Calculated properties

According to GGA-PBEsol, orthorhombic Pd3Cu3Si2 [No. 47] has a mass density of 9.194 g/cm^3, a nearest-neighbor distance averaged over all atoms of 2.575 angstrom, a unit cell dimension a of 3.579 angstrom, a unit-cell edge length b of 3.721 angstrom, a lattice parameter c of 7.676 angstrom and an average distance from the Cu site to its 12 nearest neighbors of 2.622 angstrom.
At the PBE+D3(BJ) level, t-Te (pressurized to 6 GPa) shows a volumetric strain of -11.55 %.
At the MACE-MPA-0 (machine-learned potential) level, andalusite (Al2SiO5) ((001) plane strained biaxially by -2.25%) shows a volume per atom of 10.7 Å³ per atom. Experimentally, unstrained Al2SiO5 (Pnnm) has a volume of 10.70 Å³/atom (298 K, diffraction).
According to MACE-MPA-0 (machine-learned potential), LiNiO2 [C2/m] (at 10 GPa) has a volume per atom of 8.1 Å³ per atom.